| formula | symmetry | case | theory | result | observed |
|---|---|---|---|---|---|
| YP5 | P21/m | +2% uniaxial strain along [100] | TASK | calculated minimum direct band gap 1.268 eV | - |
| stannite-type Cu2CdGeTe4 | - | +2.4% biaxial strain in the (001) plane | HSE06 | calculated minimum direct band gap 0.592 eV; energy difference ΔE with respect to the unstrained lattice 6.143 meV atom⁻¹; mean in-plane stress (negative in compression) 1.391 GPa | - |
| alpha-Ga2O3 | R-3c, no. 167 | - | GW (G0W0 from PBEsol) | calculated minimum direct band gap 4.795 eV | smallest direct gap 5.3 eV (α (corundum)) |
| orthorhombic K2CdGe | Cmcm, no. 63 | on the lattice of K2CdSn | r2SCAN | calculated minimum direct band gap 0.580 eV | - |
| monoclinic Ca2ScIn3O8 | Cm, no. 8 | - | r2SCANh | calculated minimum direct band gap 3.966 eV | - |
| InAl3N4 | Pm | +1% biaxial strain in the (001) plane | HSE06@PBE | calculated minimum direct band gap 3.279 eV | - |
| monoclinic C20H12F2N4O4 | C2/c, no. 15 | +0.5% biaxial strain in the (100) plane | HSE06+D3(BJ) | calculated minimum direct band gap 2.512 eV | - |
| BaAu2SnSeS3 | P1 | - | HSE06 | calculated minimum direct band gap 1.530 eV | - |
| monoclinic Si4H8N2S2 | C2/c, no. 15 | -1% biaxial strain in the (100) plane | r2SCAN+rVV10 | calculated minimum direct band gap 3.863 eV | - |
| tetragonal ZrO2 | I41/amd, no. 141 | on the lattice of PbO2 | HSE06 | calculated minimum direct band gap 5.288 eV | unstrained ZrO2 (monoclinic, P21/c): smallest direct gap 5.3 eV (electron energy loss spectroscopy) |
| cubic Si3Bi4 | P-43m, no. 215 | at 2 GPa | r2SCAN | calculated minimum direct band gap 0.314 eV | - |
| monoclinic ordered WSe0.25Te1.75 | Pm, no. 6 | +2.4% uniaxial strain along [100] | HSE06@PBE | calculated minimum direct band gap 1.120 eV | - |
| monoclinic C18H8N4O2 | C2/m, no. 12 | at 6 GPa | LDA | calculated minimum direct band gap 1.052 eV | - |
| trigonal NaPbLaBr6 | P3, no. 143 | - | optB88-vdW | calculated minimum direct band gap 2.910 eV | - |
| tetragonal Sr3Hf2S7 | I4/mmm, no. 139 | - | r2SCAN | calculated minimum direct band gap 1.354 eV | - |
| tetragonal ordered Si0.5Ge0.5 | P-4m2, no. 115 | - | B3LYP | calculated minimum direct band gap 1.772 eV; median photon energy of the optical transitions 5.122 eV | - |